Sr₂TaO₃N (Immm, #71)
functional: r2SCAN meta-GGA
elastic shear modulus: 86.2 GPa
Young's modulus: 217 GPa
Poisson's ratio: 0.26
ρ: 6.76 g/cm3
bulk modulus of elasticity: 147 GPa
universal anisotropic index: 0.32

YSc₂Si₄ (Immm, #71)
functional: r2SCAN meta-GGA
elastic shear modulus: 69.1 GPa
Young's modulus: 170 GPa
Poisson's ratio: 0.23
ρ: 3.75 g/cm3
bulk modulus of elasticity: 103 GPa
universal anisotropic index: 0.46

Mg₃ZnO₄ (Cmmm, #65)
functional: r2SCAN meta-GGA
elastic shear modulus: 114 GPa
Young's modulus: 281 GPa
Poisson's ratio: 0.23
ρ: 4.47 g/cm3
bulk modulus of elasticity: 173 GPa
universal anisotropic index: 0.30

Hf₃Ti₇Ga₃Sb₃ (P6̄2m, #189)
functional: r2SCAN meta-GGA
elastic shear modulus: 65.4 GPa
Young's modulus: 167 GPa
Poisson's ratio: 0.28
ρ: 8.17 g/cm3
bulk modulus of elasticity: 125 GPa
universal anisotropic index: 0.38

Y3Au2In3 (P-62m)
functional: r2SCAN meta-GGA
elastic shear modulus: 36.3 GPa
Young's modulus: 94.4 GPa
Poisson's ratio: 0.30
ρ: 8.60 g/cm3
bulk modulus of elasticity: 77.8 GPa
universal anisotropic index: 0.76

TiNiGe (Pnma)
functional: r2SCAN meta-GGA
elastic shear modulus: 92.0 GPa
Young's modulus: 234 GPa
Poisson's ratio: 0.27
ρ: 7.23 g/cm3
bulk modulus of elasticity: 171 GPa
universal anisotropic index: 0.18
measured: density = 7.11 g/cm³ (NiTiSi type, 293 K, X-ray density, X-ray diffraction)

IrCuAu (P4/nmm)
functional: r2SCAN meta-GGA
elastic shear modulus: 61.7 GPa
Young's modulus: 168 GPa
Poisson's ratio: 0.36
ρ: 17.3 g/cm3
bulk modulus of elasticity: 194 GPa
universal anisotropic index: 0.87

YSc₂Ni₄Si₄ (Immm, #71)
functional: r2SCAN meta-GGA
elastic shear modulus: 101 GPa
Young's modulus: 245 GPa
Poisson's ratio: 0.22
ρ: 5.43 g/cm3
bulk modulus of elasticity: 145 GPa
universal anisotropic index: 0.09

Mg₃ZrRh₄ (P4/mmm, #123)
functional: r2SCAN meta-GGA
elastic shear modulus: 71.1 GPa
Young's modulus: 183 GPa
Poisson's ratio: 0.29
ρ: 7.75 g/cm3
bulk modulus of elasticity: 142 GPa
universal anisotropic index: 0.02

LiSr₂Fe₂N₃ (C2/c, #15)
functional: r2SCAN meta-GGA
elastic shear modulus: 44.1 GPa
Young's modulus: 111 GPa
Poisson's ratio: 0.26
ρ: 4.56 g/cm3
bulk modulus of elasticity: 77.6 GPa
universal anisotropic index: 0.73

ZrNiRhAu (Pmmm, #47)
functional: r2SCAN meta-GGA
elastic shear modulus: 89.5 GPa
Young's modulus: 233 GPa
Poisson's ratio: 0.30
ρ: 12.2 g/cm3
bulk modulus of elasticity: 197 GPa
universal anisotropic index: 0.27

ScZrSe (Cmcm, #63)
functional: r2SCAN meta-GGA
elastic shear modulus: 53.4 GPa
Young's modulus: 133 GPa
Poisson's ratio: 0.25
ρ: 5.45 g/cm3
bulk modulus of elasticity: 88.2 GPa
universal anisotropic index: 0.59

WC-type tungsten mononitride
functional: r2SCAN meta-GGA
elastic shear modulus: 175 GPa
Young's modulus: 459 GPa
Poisson's ratio: 0.31
ρ: 16.1 g/cm3
bulk modulus of elasticity: 401 GPa
universal anisotropic index: 0.50
measured: density = 15940 kg/m³ (hexagonal), bulk modulus = 383 GPa; WN (phase not stated): Young's modulus = 390 GPa (single crystal)

BaAlRuO₆ (P312, #149)
functional: r2SCAN meta-GGA
elastic shear modulus: 36.9 GPa
Young's modulus: 97.7 GPa
Poisson's ratio: 0.32
ρ: 4.77 g/cm3
bulk modulus of elasticity: 82.6 GPa
universal anisotropic index: 2.1

NbGaSi (Cmcm, #63)
functional: r2SCAN meta-GGA
elastic shear modulus: 113 GPa
Young's modulus: 274 GPa
Poisson's ratio: 0.21
ρ: 6.85 g/cm3
bulk modulus of elasticity: 158 GPa
universal anisotropic index: 0.28

ScTaO4 (Pnc2)
functional: r2SCAN meta-GGA
elastic shear modulus: 79.3 GPa
Young's modulus: 208 GPa
Poisson's ratio: 0.31
ρ: 6.89 g/cm3
bulk modulus of elasticity: 185 GPa
universal anisotropic index: 0.35

HfFeAl (Imma, #74)
functional: r2SCAN meta-GGA
elastic shear modulus: 95.4 GPa
Young's modulus: 232 GPa
Poisson's ratio: 0.21
ρ: 9.24 g/cm3
bulk modulus of elasticity: 135 GPa
universal anisotropic index: 0.15

Mg₂AgAl₃ (R3̄m, #166)
functional: r2SCAN meta-GGA
elastic shear modulus: 27.5 GPa
Young's modulus: 73.3 GPa
Poisson's ratio: 0.33
ρ: 3.61 g/cm3
bulk modulus of elasticity: 73.5 GPa
universal anisotropic index: 0.25

Sc₄AlGe₇ (I4̄m2, #119)
functional: r2SCAN meta-GGA
elastic shear modulus: 61.0 GPa
Young's modulus: 148 GPa
Poisson's ratio: 0.21
ρ: 5.40 g/cm3
bulk modulus of elasticity: 83.0 GPa
universal anisotropic index: 0.37

Ti₄N₃ (C2/m, #12)
functional: r2SCAN meta-GGA
elastic shear modulus: 146 GPa
Young's modulus: 363 GPa
Poisson's ratio: 0.25
ρ: 5.16 g/cm3
bulk modulus of elasticity: 238 GPa
universal anisotropic index: 0.14

KTbCr2O8 (P212121)
functional: r2SCAN meta-GGA
elastic shear modulus: 21.3 GPa
Young's modulus: 53.4 GPa
Poisson's ratio: 0.25
ρ: 4.04 g/cm3
bulk modulus of elasticity: 35.5 GPa
universal anisotropic index: 0.20

NbCoRh (Cmcm, #63)
functional: r2SCAN meta-GGA
elastic shear modulus: 81.6 GPa
Young's modulus: 217 GPa
Poisson's ratio: 0.33
ρ: 10.1 g/cm3
bulk modulus of elasticity: 209 GPa
universal anisotropic index: 0.55

orthorhombic silicon diarsenide
functional: r²SCAN+rVV10
elastic shear modulus: 17.6 GPa
Young's modulus: 43.3 GPa
Poisson's ratio: 0.23
ρ: 4.23 g/cm3
bulk modulus of elasticity: 20.6 GPa
universal anisotropic index: 4.2
measured: density = 4.3 g/cm³

Y3Sc3RhSi2 (Amm2)
functional: r2SCAN meta-GGA
elastic shear modulus: 47.7 GPa
Young's modulus: 120 GPa
Poisson's ratio: 0.26
ρ: 4.57 g/cm3
bulk modulus of elasticity: 82.3 GPa
universal anisotropic index: 0.28

rock-salt tin antimonide
functional: r²SCAN+rVV10
elastic shear modulus: 33.4 GPa
Young's modulus: 84.9 GPa
Poisson's ratio: 0.27
ρ: 7.02 g/cm3
bulk modulus of elasticity: 61.3 GPa
universal anisotropic index: 1.4
measured: density = 6.94 g/cm³ (B1)

Ca2Cu2Ga (Immm)
functional: r2SCAN meta-GGA
elastic shear modulus: 28.7 GPa
Young's modulus: 73.4 GPa
Poisson's ratio: 0.28
ρ: 4.49 g/cm3
bulk modulus of elasticity: 54.2 GPa
universal anisotropic index: 0.82

Ta₃VRu (C2/m, #12)
functional: r2SCAN meta-GGA
elastic shear modulus: 85.3 GPa
Young's modulus: 227 GPa
Poisson's ratio: 0.33
ρ: 14.3 g/cm3
bulk modulus of elasticity: 223 GPa
universal anisotropic index: 0.05

Cu₆Zn₃Ga (P2₁/m, #11)
functional: r2SCAN meta-GGA
elastic shear modulus: 44.5 GPa
Young's modulus: 120 GPa
Poisson's ratio: 0.36
ρ: 8.70 g/cm3
bulk modulus of elasticity: 139 GPa
universal anisotropic index: 3.9

AgPtRhO₄ (Imma, #74)
functional: r2SCAN meta-GGA
elastic shear modulus: 38.9 GPa
Young's modulus: 108 GPa
Poisson's ratio: 0.39
ρ: 8.89 g/cm3
bulk modulus of elasticity: 166 GPa
universal anisotropic index: 0.53

Zr₅TaSb₂ (I4/mcm, #140)
functional: r2SCAN meta-GGA
elastic shear modulus: 55.0 GPa
Young's modulus: 141 GPa
Poisson's ratio: 0.28
ρ: 8.18 g/cm3
bulk modulus of elasticity: 109 GPa
universal anisotropic index: 0.72

ScHf₂NiCu₂Al₃ (Amm2, #38)
functional: r2SCAN meta-GGA
elastic shear modulus: 70.9 GPa
Young's modulus: 181 GPa
Poisson's ratio: 0.27
ρ: 7.73 g/cm3
bulk modulus of elasticity: 133 GPa
universal anisotropic index: 0.84

BaLaBi (I4/mmm)
functional: r²SCAN+rVV10
elastic shear modulus: 16.9 GPa
Young's modulus: 43.3 GPa
Poisson's ratio: 0.28
ρ: 6.81 g/cm3
bulk modulus of elasticity: 32.8 GPa
universal anisotropic index: 0.28